Q: What does WC give for ScAgZnSn (Pmmm, No. 47)?
A: The density of states within about 0.2 eV of the Fermi energy is 0.501 states/eV per atom and the ⟨vF⟩ is 6.109 10⁵ m/s.

Q: What does PBEsol+SOC give for Ta2AlC MAX phase (P63/mmc, No. 194) (+2.4% biaxial strain parallel to (10-10))?
A: The density of states within about 0.2 eV of the Fermi energy is 0.367 states/eV per atom.

Task: estimate the rSCAN result for ZrPtNi4 (F-43m, No. 216) (7.5 GPa).
Answer: density of states within about 0.2 eV of the Fermi energy 0.910 states/eV per atom

Q: What does PBEsol give for Ba2Au2Sn (Immm, No. 71) (+3% (100) biaxial strain, out-of-plane dimension fixed)?
A: The density of states within about 0.2 eV of the Fermi energy is 0.368 states/eV per atom, the E_strained − E_unstrained is 15.14 meV/atom and the average in-plane normal stress (+ tensile, − compressive) is 2.588 GPa.

Q: What does LDA give for Ga2Se2Te (R-3m, No. 166) (+0.5% biaxial strain parallel to (0001))?
A: The density of states within about 0.2 eV of the Fermi energy is 0.307 states/eV per atom, the E_strained − E_unstrained is 0.433 meV/atom and the average in-plane normal stress (+ tensile, − compressive) is 0.640 GPa.

Q: What does LDA give for Sc4SbTe4 (C2/m, No. 12) (uniaxial [001] strain of -3%, laterally clamped)?
A: The density of states within about 0.2 eV of the Fermi energy is 0.305 states/eV per atom, the E_strained − E_unstrained is 6.972 meV/atom and the uniaxial stress (tension positive) is -3.029 GPa.

Task: estimate the WC result for Cu2Sb (Fm-3m, No. 225) (using the Rh2Sb cell parameters).
Answer: density of states within about 0.2 eV of the Fermi energy 0.364 states/eV per atom and ⟨vF⟩ 9.274 10⁵ m/s

Task: estimate the MS-B86bl result for L12 Fe3Pt (Pm-3m).
Answer: density of states within about 0.2 eV of the Fermi energy 1.037 states/eV per atom, ⟨vF⟩ 3.137 10⁵ m/s, spin polarisation of the electronic states near the Fermi level -70.73 % and maximum site-projected spin moment 2.895 μ_B
In the lab, it shows an ordered moment of 2.7 μB (for Fe).